{"formula": "cubic CaAg₅", "sg": "F4̄3m, cubic", "xc": "HISS+SOC", "calculated bandgap [eV]": 0.00}
{"formula": "Heusler MnCo₂Si", "sg": "Fm3̄m, cubic", "case": "(110)-plane biaxial strain: +3%", "xc": "SCAN", "density of states N(E) averaged over approximately EF ± 0.2 eV [states/eV per atom]": 0.302, "⟨vF⟩ [10⁵ m/s]": 5.358, "spin polarization around the Fermi energy [%]": 92.17, "highest spin moment of any atom [Bohr magnetons]": 3.195, "experiment": "unstrained MnCo2Si (Heusler, Fm-3m): ordered moment = 3.57 μB (for Mn)"}
{"formula": "tetragonal gallium orthovanadate (GaVO₄)", "sg": "I4̄, tetragonal", "xc": "PBEsol+U", "volume per atom [Å³ per atom]": 18.5}
{"formula": "rhombohedral Pb₃MgSe₂Te₂", "sg": "R3m, rhombohedral", "case": "(101̄0)-plane biaxial strain: +1%", "xc": "HSE", "volume per atom [Å³ per atom]": 30.1}
{"formula": "rhombohedral RbBrF₂", "sg": "R3̄m, rhombohedral", "case": "(0001)-plane biaxial strain: -1.5%", "xc": "r²SCAN", "strain-induced change in total energy [meV per atom]": 0.681, "direction-averaged in-plane stress σip (positive for tension) [GPa]": -0.270}
{"formula": "tetragonal W₃Si₄", "sg": "I4/mmm, tetragonal", "xc": "rVV10", "heat of formation [eV/atom]": -0.18}
{"formula": "wurtz-stannite Ag₂ZnSiS₄", "xc": "mBEEF", "volume per atom [Å³ per atom]": 21.2}
{"formula": "2H-MoTe2", "sg": "P63/mmc", "case": "+3.6% shear strain between [11-20] and [0001]", "xc": "DFT-LDA", "remark": "without LO-TO splitting", "highest-frequency Γ mode without LO–TO splitting [cm^-1]": 296, "experiment": "unstrained MoTe2 (P63/mmc): highest zone-centre phonon = 290 cm⁻¹ (micro-Raman)"}